Calculated properties

[HSE] TaZn2Sb [I-4m2]: calculated band gap = 0.00 eV
[WC] barium carbonate (BaCO3) [R3m], (0001) biaxial strain, ε = +0.5%: calculated band gap = 4.56 eV
[HSE] L21 MnIr2Ga: calculated band gap = 0.00 eV
[HSE] chalcopyrite copper indium diselenide [I-42d]: calculated band gap = 0.76 eV [experimental value: band gap = 1.02 eV (chalcopyrite, 300 K)]
[WC] LaAg2Ga2 [I4/mmm]: calculated band gap = 0.00 eV
[GGA-PBEsol] MgPt2Ni [C2/m]: calculated band gap = 0.00 eV
[HSE] Ca3CdF8 [Pm-3m]: calculated band gap = 7.20 eV
[LDA (VWN)] γ-indium monoselenide [R3m], uniaxial strain ∥ [1-100]: +1.5% (remark: doubtful: the gap is so narrow that the bands may be crossed or inverted): calculated band gap = 0.09 eV [experimental value: unstrained InSe (R3m): band gap = 1.26 eV (300 K, Photoluminescence)]
[evGW0@r2SCAN] 2H-silicon carbide, uniaxial strain ∥ [1-100]: +1.2%: calculated band gap = 3.27 eV [experimental value: unstrained SiC (2H, P63mc): band gap = 3.2 eV]
[BEEF-vdW] ordered Ba1.5Sr1.5OS2 [Cm]: calculated band gap = 2.52 eV
[r²SCAN] PdSn [Cmcm]: calculated band gap = 0.00 eV [experimental value: PdSn (B31, Pnma): band gap = 0 eV (a metal, no gap)]
[DSH] CaYLiS3 [C2/m]: calculated band gap = 3.06 eV